Computed values

1. ZrTiS4 (P-3m1, #164): MACE-MPA-0 (machine-learned potential) (remark: doubtful: it includes the strain energy of another functional's geometry) formation enthalpy -1.34 eV atom⁻¹
2. Pr2MnGe3 (Fmmm): GGA-PBE formation enthalpy -0.57 eV atom⁻¹
3. LAO (P3m1, #156): MACE-MPA-0 (machine-learned potential) formation enthalpy -2.91 eV atom⁻¹; vs experiment: LaAlO3 (perovskite, R-3c): formation enthalpy = -1801.6 kJ/mol, or -3.7345 eV/atom (298 K)
4. palladium disulfide (P-3m1, #164): PBE+D3(BJ) formation enthalpy -0.31 eV atom⁻¹; vs experiment: PdS2 (Pbca): formation enthalpy = -18.7 kcal/mol, or -0.27 eV/atom (298 K)
5. InGaPSb (P3m1, #156): GGA-PBEsol formation enthalpy -0.17 eV atom⁻¹
6. PbSe2O5 (P21/c): MACE-MPA-0 (machine-learned potential) formation enthalpy -1.11 eV atom⁻¹
7. BaCaHf2O6 (Pmm2, #25): r²SCAN formation enthalpy -3.68 eV atom⁻¹
8. Mg4TiSiO8 (P3m1, #156): r²SCAN formation enthalpy -3.07 eV atom⁻¹
9. InGa4N3As2 (R3m): GGA-PBEsol formation enthalpy -0.12 eV atom⁻¹
10. In4AlSb5 (R3m, #160): rev-vdW-DF2 formation enthalpy -0.10 eV atom⁻¹
11. LiBe2SnGe (P4/nmm, #129): GGA-PBEsol (remark: doubtful: it includes the strain energy of another functional's geometry) formation enthalpy 0.05 eV atom⁻¹
12. cubic niobium monocarbide: MS2 formation enthalpy -0.60 eV atom⁻¹; vs experiment: formation enthalpy = -33.2 kcal/mol, or -0.72 eV/atom (298 K)
13. Sn3N4 (I-43d): rVV10 (remark: doubtful: it includes the strain energy of another functional's geometry) formation enthalpy 0.28 eV atom⁻¹
14. Hf2S2SeTe (P3m1): r2SCAN+D3(BJ) formation enthalpy -1.37 eV atom⁻¹
15. γ-silicon nitride: rSCAN (remark: doubtful: it includes the strain energy of another functional's geometry) formation enthalpy -1.18 eV atom⁻¹; vs experiment: formation enthalpy = -776 kJ/mol (powder, oxide melt drop solution calorimetry)
16. Au4VO4 (I-42m): GGA-PBE (remark: doubtful: it includes the strain energy of another functional's geometry) formation enthalpy -0.71 eV atom⁻¹